Computed values

1. AuC₂Rb [No. 131]: DFT-r2SCAN mean atomic volume 26.7 Å³/atom
2. BNNb₄P₂ [No. 164], 1/1 superlattice: PET-OMat-S (machine-learned potential) mean atomic volume 14.0 Å³/atom
3. rock-salt ZrN [Fm-3m]: PET-MAD-S 1.6 (machine-learned potential) mean atomic volume 12.2 Å³/atom [observed: volume 11.99 Å³/atom (diffraction)]
4. CdHgSSe [No. 160], 1/1 superlattice: SCAN+rVV10 mean atomic volume 21.7 Å³/atom
5. Co₃Nb₂Ru [No. 166]: PET-OMat-S (machine-learned potential) mean atomic volume 13.4 Å³/atom
6. As₂AuBa₄Cu [No. 123], 1/1 superlattice: SevenNet-0 (machine-learned potential) mean atomic volume 32.4 Å³/atom
7. tin monotelluride [No. 194]: DFT (LDA) mean atomic volume 30.4 Å³/atom [observed: SnTe (Fm-3m): volume 31.45 Å³/atom (diffraction)]
8. AlCd₂Rh₄Ti [No. 123]: PET-MAD-S 1.6 (machine-learned potential) mean atomic volume 15.1 Å³/atom
9. AgCu2 [Cmcm]: DFT-r2SCAN mean atomic volume 13.5 Å³/atom
10. Co₂Nb₃Ni₂Ta [No. 8], 2/2 superlattice: SevenNet-l3i5 (machine-learned potential) mean atomic volume 14.2 Å³/atom
11. As₂In₄PSb [No. 8], 1/1 superlattice: LAK mean atomic volume 30.9 Å³/atom
12. orthorhombic Cu2GeSe3 [Imm2]: DFT-r2SCAN mean atomic volume 21.6 Å³/atom [observed: Cu2GeSe3 (Cc): volume 21.48 Å³/atom (293 K, diffraction)]